Calculated properties

When anti-La2O3-type Mg₃Sb₂ is calculated with HSE06, the calculated smallest direct gap is 1.82 eV.

We ran HSE06 on Cs₂BrCl₅ [#11] and found that its calculated smallest direct gap is 4.15 eV and its volumetric mass density is 2.92 g cm⁻³.

When InGe₂Cl₆F [#187] is calculated with HSE06, the calculated smallest direct gap is 2.77 eV.

When AlInSb₂ [#115] is calculated with HSE06, the calculated smallest direct gap is 1.26 eV.

When YTl₂NaCl₆ [#225] is calculated with r2SCAN+rVV10, the calculated smallest direct gap is 4.50 eV.

When RbTaB2O6 [Pmn21] is calculated with HSE06, the calculated smallest direct gap is 5.46 eV and the calculated fundamental gap including spin–orbit effects is 5.12 eV.

When NaSbO2 [P21] is calculated with HSE06, the calculated smallest direct gap is 3.53 eV and the volumetric mass density is 4.56 g cm⁻³.

When PdK₂Br₂F₂ [#8] is calculated with HSE06, the calculated smallest direct gap is 2.73 eV.

When Hg₂CNCl [#129] is calculated with r2SCAN+rVV10, the calculated smallest direct gap is 2.18 eV.

When LiAlSe₂ (lithium aluminum selenide) [#33] is calculated with HSE06, the calculated smallest direct gap is 4.22 eV. In experiments on LiAlSe2 (Pna21), the band gap is 3.6 eV (powder, optical band gap).

We ran HSE06 on chalcopyrite cadmium silicon arsenide and found that its calculated smallest direct gap is 1.43 eV. In the lab, CdSiAs2 (I-42d) shows a band gap of 1.6 eV.

We ran HSE06 on NbScMg₂O₆ [#146] and found that its calculated smallest direct gap is 5.67 eV.